CaCo2O3 in Cmmm by PET-OMat-S (machine-learned potential) -> bulk modulus 91 GPa
tetragonal W3Si2 in P4/mbm, no. 127 by PBEsol -> density of states within about 0.2 eV of the Fermi energy 0.497 states/eV per atom
LaF2I in R-3m by DD-r2SCANH -> theoretical direct band gap 5.804 eV
tetragonal Ca2Zr2N5 in P4/mmm, no. 123 by r2SCAN -> bulk modulus 122 GPa
triclinic C14H16Ag2N6O8 in P-1, no. 2, P = 2 GPa by rVV10 -> min. optical phonon freq. at Γ (imag. as negative) 43.75 cm^-1
VPt2Al4 in R-3m, +3% uniaxial strain along [1-100] by HSE06 (remark: not the ground state) -> theoretical E_gap 0.00 eV
monoclinic In4AlN3As2 in Cm, no. 8, uniaxially strained by +1% along [010] by r2SCAN -> maximum first-shell bond length around aluminum 2.050 Å, average lateral strain -0.356 %
C26H10N4 in P-1, at 6 GPa by rVV10 (remark: doubtful: the cell isn't fully relaxed) -> average volume per atom 8.7 Å3/atom [experimental value: C26H10N4 (P-1) at ambient pressure: volume 12.45 Å³/atom (100 K, diffraction)]
In2Ga3AlAs6 in C222, +3% biaxial strain in the (001) plane by r2SCAN -> strain energy E_s 13.33 meV per atom, average in-plane stress (σ_xx + σ_yy)/2 (tensile > 0) 2.823 GPa
Nb3Ta5 in P4/mmm, on the lattice of V3Ta5 by r2SCAN -> average nearest-neighbour interatomic distance 2.762 Å, average Nb-site bond length (8 nearest neighbors) 2.764 Å
Ta2Nb2SiC2 in R3m, R3m order with 29% unlike pairs by PET-MAD-S 1.6 (machine-learned potential) -> average volume per atom 13.9 Å3/atom
A-lanthanum oxide by DD-PBE0 -> theoretical direct band gap 5.824 eV [experimental value: La2O3 (C-form, Ia-3): optical gap 5.6 eV (film, onset of strong absorption, UV absorption edge)]
tetragonal Ca2Ni2O5 in P4/mmm, no. 123, under biaxial strain of +2.4% in the (110) plane by HSE06 -> strain energy E_s 11.98 meV per atom, average in-plane stress (σ_xx + σ_yy)/2 (tensile > 0) 7.096 GPa
cubic TiRu2Si in Fm-3m, no. 225, uniaxially strained by +1% along [110] by LDA -> theoretical E_gap 0.00 eV [experimental value: unstrained TiRu2Si (Fm-3m): band gap 0.24 eV (polycrystal)]
AgCuAl2S4 in I-42m, at 20 GPa by HSE06 -> cell length a 5.005 Å, lattice constant c 10.67 Å, D_calc 4.394 g/cm³, average nearest-neighbour interatomic distance 2.194 Å, minimum first-shell distance around Cu 2.178 Å, maximum first-shell bond length around copper 2.178 Å
tetragonal Fe2AgAl3 in P4/mmm, no. 123 by HSE06 -> net magnetic moment μ 0.18 μ_B/atom
tetragonal ScPb2TaO6 in I4/m, no. 87 by LDA -> hole effective mass (harmonic mean over directions) 0.739 mₑ
LaPtSnSi in Cmcm by r2SCAN+SOC (remark: doubtful: it includes the strain energy of another functional's geometry) -> ΔH_f -1.05 eV/atom
triclinic C4H10Br2CuN10 in P-1, no. 2, P = 2 GPa by HSEsol -> theoretical E_gap 2.92 eV
C9H9NO2 in P-1, -1.2% biaxial strain in the (001) plane by DD-RSH-CAM -> theoretical direct band gap 5.648 eV
TlNbOBr4 in C2, -0.8% biaxial strain in the (010) plane by r2SCAN+rVV10 -> maximum first-shell bond length around bromine 2.561 Å, out-of-plane strain normal to (010) 0.301 %
MnZrF6 in R-3 by CHGNet 0.3.0 (machine-learned potential) -> bulk modulus 7 GPa
trigonal Ta3CrW2C3 in P3m1, no. 156 by HSE06 -> ΔH_f -0.27 eV/atom
trigonal AlGaN2 in P3m1, no. 156 by SCAN -> conduction-band effective mass 0.24 mₑ